Simulation summary

Formula & Space group & Case & Method & Remark & Bulk modulus B [GPa] & experimental value \\
\hline
MgIn$_{2}$HfO$_{6}$ & R3, no. 146 & - & DFT-PBEsol & - & 159 & - \\
NaLi$_{3}$Cl$_{3}$Br & Pm$\bar{3}$m, no. 221 & - & MACE-MPA-0+D3(BJ) (machine-learned potential) & - & 37 & - \\
LaLu2Ga2 & I4/mmm & - & DFT-HSE06 & - & 59 & - \\
Zn$_{6}$GeO$_{8}$ & Fm$\bar{3}$m, no. 225 & - & rigid-ion Morse (force field) & - & 163 & - \\
TaWCr$_{2}$ & Fm$\bar{3}$m, no. 225 & - & PET-OMAD-S (machine-learned potential) & - & 245 & - \\
Al$_{5}$NAs$_{4}$ & Imm2, no. 44 & - & DFT-PBEsol & - & 82 & - \\
LaAlBr$_{6}$ & Fm$\bar{3}$m, no. 225 & - & PET-MAD-S 1.6 (machine-learned potential) & - & 34 & - \\
Pt$_{5}$NiSi$_{3}$ & Amm2, no. 38 & - & PET-OMat-S (machine-learned potential) & - & 192 & - \\
Be$_{3}$Zn$_{5}$S$_{8}$ & P3m1, no. 156 & - & PET-OMat-S (machine-learned potential) & - & 75 & - \\
SrZn$_{2}$Ga$_{3}$ & P6/mmm, no. 191 & - & DFT-PBEsol & - & 58 & - \\
Ta3W5 & Im-3m & - & EAM (force field) & - & 260 & - \\
Hg6S5Se & C2/m & - & DFT-PBEsol & - & 79 & - \\
NiPtAs2 & P-3m1 & - & DFT-PBEsol & - & 156 & - \\
ScPS$_{2}$ & Cm, no. 8 & - & DFT-PBEsol & - & 28 & - \\
Mg2PdH4 & I4/mmm & - & DFT-PBEsol & - & 78 & - \\
CsRbOsO$_{2}$F$_{4}$ & Cm, no. 8 & - & DFT-PBEsol & - & 22 & - \\
gamma-CuI & F$\bar{4}$3m, no. 216 & external pressure of 2 GPa & DFT-PBEsol & - & 61 & CuI (F-43m): bulk modulus = 36.6 GPa (powder, high-pressure neutron diffraction) \\
CsRbCdBe$_{2}$O$_{4}$ & Cm, no. 8 & - & MACE-MPA-0+D3(BJ) (machine-learned potential) & - & 58 & - \\
Mg$_{3}$Zn$_{5}$S$_{5}$Te$_{3}$ & P3m1, no. 156 & - & PET-OMat-S (machine-learned potential) & - & 50 & - \\
In$_{2}$PSb & C2/m, no. 12 & - & DFT-PBEsol & - & 66 & - \\
Sc$_{2}$HfGa & P4/mmm, no. 123 & - & SevenNet-l3i5 (machine-learned potential) & - & 53 & - \\
TaAgPd & Ama2, no. 40 & - & DFT-r2SCAN & - & 193 & - \\
InAl5As3Sb3 & P3m1 & - & PET-OMAD-S (machine-learned potential) & - & 55 & - \\
Mg6InSn & P-6m2 & - & MACE-MPA-0 (machine-learned potential) & - & 40 & - \\
BaCaAu$_{2}$P$_{2}$ & P$\bar{3}$m1, no. 164 & - & DFT-HSE06 & - & 69 & - \\
CsRbLi$_{2}$ZrSe$_{4}$ & P2, no. 3 & - & DFT-PBEsol & - & 17 & - \\
NbSi3C4 & R3m & - & PET-OMAD-S (machine-learned potential) & doubtful: the cell is unstable against strain in DFT & 204 & - \\
TaMoS3Te & P3m1 & - & HSE06+D3(BJ) & - & 57 & - \\
SrLiAs & P6$_{3}$/mmc, no. 194 & - & HISS & - & 44 & - \\
Mg$_{2}$ZnSn$_{3}$O$_{6}$ & Fmm2, no. 42 & - & MACE-MPA-0 (machine-learned potential) & - & 77 & - \\
TiPd$_{3}$Au$_{2}$ & Cmmm, no. 65 & - & EAM (force field) & - & 156 & - \\
Li$_{2}$HfZn$_{2}$In & I4/mmm, no. 139 & - & DFT-PBEsol & - & 56 & - \\